Simulation summary

Formula  Symmetry  Case  Theory  Remark  Result  measured
thortveitite-type Sc2Ge2O7  C2/m  -  HSE06  -  lattice parameter a 6.545 Å; b lattice parameter 8.719 Å; c-axis length 4.923 Å; crystallographic density Dx 4.208 g/cm3; mean NN distance 1.803 Å; β angle of the conventional unit cell 102.7 degrees  -
monoclinic RaS2  C2/c  -0.8% biaxial strain in the (001) plane  HSE06  -  lattice parameter a 9.423 Å; b lattice parameter 4.870 Å; c-axis length 9.382 Å; crystallographic density Dx 5.059 g/cm3; mean NN distance 2.487 Å; shortest S–neighbor distance in the first coordination shell 2.106 Å  -
tetragonal ZrTa2N  P4/nmm  -  r2SCAN  -  lattice parameter a 3.323 Å; c-axis length 11.15 Å; crystallographic density Dx 12.60 g/cm3; mean NN distance 2.306 Å  -
monoclinic CaV2O6  C2/m  -  PBEsol  doubtful  lattice parameter a 10.57 Å  a = 10.049, b = 3.671, c = 7.033 Å (powder XRD, on the paper's own axes)
orthorhombic Mg2NiO3  Immm  -1.5% uniaxial strain along [100]  HSE06  -  lattice parameter a 2.923 Å; b lattice parameter 4.205 Å; c-axis length 8.892 Å; crystallographic density Dx 4.719 g/cm3; mean NN distance 2.078 Å; shortest Mg–neighbor distance in the first coordination shell 2.072 Å  -
3C-SiC  F-43m  -  r2SCAN  -  lattice parameter a 4.355 Å; crystallographic density Dx 3.224 g/cm3; mean NN distance 1.886 Å; shortest C–neighbor distance in the first coordination shell 1.886 Å; longest C bond length in the first coordination shell 1.886 Å  a = 4.36 Å (3C, 298 K), density = 3.2 g/cm³ (3C, 300 K)
cubic Fr2NaInF6  Fm-3m  -  HSE06  -  lattice parameter a 9.095 Å; crystallographic density Dx 6.162 g/cm3; mean NN distance 2.358 Å  -
Mg3ZnO4  R-3m  -1.5% uniaxial strain along [0001]  r2SCAN  -  lattice parameter a 2.992 Å; c-axis length 28.74 Å; crystallographic density Dx 4.524 g/cm3; mean NN distance 2.094 Å; shortest O–neighbor distance in the first coordination shell 2.083 Å; longest O bond length in the first coordination shell 2.128 Å  -
CuAu-I-type PtMn  -  -1.6% uniaxial strain along [001]  r2SCAN  doubtful: the run may have ended in a false, metastable or unconverged electronic or spin state  lattice parameter a 2.861 Å; c-axis length 3.602 Å  unstrained PtMn (β', CuAu I type (L1_0), P4/mmm): a = 2.83 Å (primitive tetragonal cell)
LiHg2BSe4  I-4  -1.5% biaxial strain in the (001) plane  r2SCAN  -  lattice parameter a 5.644 Å; c-axis length 11.45 Å; crystallographic density Dx 6.690 g/cm3; mean NN distance 2.275 Å; shortest Li–neighbor distance in the first coordination shell 2.485 Å; longest Li bond length in the first coordination shell 2.485 Å  -
rhombohedral TiSn3S6Se2  R-3m  -  r2SCAN  -  lattice parameter a 7.536 Å; c-axis length 17.45 Å; crystallographic density Dx 4.379 g/cm3; mean NN distance 2.535 Å  -
tetragonal LaAg2Al2  I4/mmm  +1.5% biaxial strain in the (110) plane  r2SCAN  -  lattice parameter a 4.533 Å; c-axis length 10.63 Å; crystallographic density Dx 6.218 g/cm3; mean NN distance 2.777 Å; shortest Ag–neighbor distance in the first coordination shell 2.643 Å; longest Ag bond length in the first coordination shell 2.643 Å  -
CH2N4  P1  at 2 GPa  rVV10  -  lattice parameter a 3.399 Å; b lattice parameter 4.501 Å; c-axis length 4.891 Å; crystallographic density Dx 1.787 g/cm3; mean NN distance 1.175 Å; shortest N–neighbor distance in the first coordination shell 1.065 Å  CH2N4 (P1): a = 3.725, b = 4.773, c = 4.936 Å (293 K, X-ray diffraction, on the paper's own axes)
monoclinic LiTi2C  Cm  -  PBEsol  -  lattice parameter a 5.245 Å; b lattice parameter 3.030 Å; c-axis length 7.706 Å; crystallographic density Dx 3.195 g/cm3; mean NN distance 2.319 Å; mean interatomic distance between lithium and its 12 nearest neighbouring atoms 3.090 Å  -
rhombohedral GaAlN2  R-3m  at 6 GPa  r2SCAN  -  lattice parameter a 2.899 Å; c-axis length 28.45 Å; crystallographic density Dx 6.001 g/cm3; mean NN distance 2.041 Å; shortest Ga–neighbor distance in the first coordination shell 2.072 Å; longest Ga bond length in the first coordination shell 2.081 Å  -
InGaS3  Cmc21  -  r2SCAN+D3(BJ)  -  lattice parameter a 3.763 Å; b lattice parameter 19.23 Å; c-axis length 6.154 Å; crystallographic density Dx 4.188 g/cm3; mean NN distance 2.327 Å; avg. NN distance (S) 2.288 Å  a = 3.811, b = 19.06, c = 6.194 Å (on the paper's own axes)